Simulation summary

Task: estimate the PBE result for tetragonal CdHgO₂ (P4/mmm, No. 123).
Answer: average volume per atom 14.3 Å^3/atom
Experiment gives CdHgO2 (C2/m) a volume of 15.04 Å³/atom (diffraction).

Task: estimate the PET-OMAD-S (machine-learned potential) result for cubic Si₃C₅ (P-43m, No. 215).
Answer: polycrystalline shear modulus in the Voigt-Reuss-Hill approximation 230.2 GPa, polycrystalline Young's modulus (Hill) 519.1 GPa, stiffness matrix element C11 461.7 GPa, stiffness matrix element C12 117.8 GPa, stiffness matrix element C44 279.7 GPa and Poisson's ratio (Voigt–Reuss–Hill average) 0.128

Q: What does PBE give for HfTiO4 (P21212)?
A: The formation energy per atom is -3.29 eV atom⁻¹.
In experiments on HfTiO4 (orthorhombic alpha-PbO2 type, disordered, Pbcn), the formation enthalpy is -2034 kJ/mol, or -3.513 eV/atom (powder, 298 K, oxide-melt solution calorimetry with tabulated oxide enthalpies).

Q: What does PBE give for trigonal MnFePtCo₉ (P3m1, No. 156) ((0001) in-plane biaxial strain of -1%)?
A: The perpendicular strain ε_⊥ along the (0001) normal is 0.566 %.

Q: What does PET-OMat-S+D3(BJ) (machine-learned potential) give for 1T-HfS2 (P-3m1) (+2% uniaxial strain along [11-20], other dimensions held)?
A: The E_strain is 3.716 meV atom⁻¹ and the uniaxial stress (tension positive) is 2.725 GPa.

Q: What does PET-OMat-S+D3(BJ) (machine-learned potential) give for orthorhombic NbPO₅ (Pnma, No. 62) (uniaxial [100] strain of +1%)?
A: The average volume per atom is 15.1 Å^3/atom.
In the lab, unstrained NbPO5 (Pnma) shows a volume of 14.25 Å³/atom (diffraction).

Q: What does r2SCAN+D3(BJ) give for rhombohedral ScBN₂ (R3, No. 146)?
A: The average volume per atom is 11.7 Å^3/atom.

Task: estimate the PBEsol result for orthorhombic TiMoAl₂ (Pmmm, No. 47).
Answer: formation energy per atom -0.30 eV atom⁻¹

Task: estimate the PBEsol result for orthorhombic Ti₂NbMo₃ (Cmmm, No. 65).
Answer: cell parameter a 3.168 Å, unit-cell parameter b 4.572 Å, lattice parameter c 13.01 Å, crystal density 8.401 g/cc, mean NN distance 2.669 Å and distance from titanium to the closest atom in its first coordination shell 2.645 Å

Q: What does PET-MAD-S 1.6 (machine-learned potential) give for tetragonal CuIn₃As₂Se₂ (P-4m2, No. 115) (uniaxial [110] strain of +3%)?
A: The E_strain is 2.938 meV atom⁻¹ and the uniaxial stress (tension positive) is 1.242 GPa.

Task: estimate the PBE0@PBE result for tetragonal SiO₂ (I4₁/amd, No. 141).
Answer: theoretical energy gap 8.93 eV
Measurements on SiO2 (phase not stated) find a band gap of 9.0 eV (indirect).

Task: estimate the PET-MAD-S 1.6 (machine-learned potential) result for orthorhombic HfSnO₄ (Cmmm, No. 65) (uniaxial [010] strain of -0.5%).
Answer: E_strain 0.401 meV atom⁻¹ and uniaxial stress (tension positive) -2.080 GPa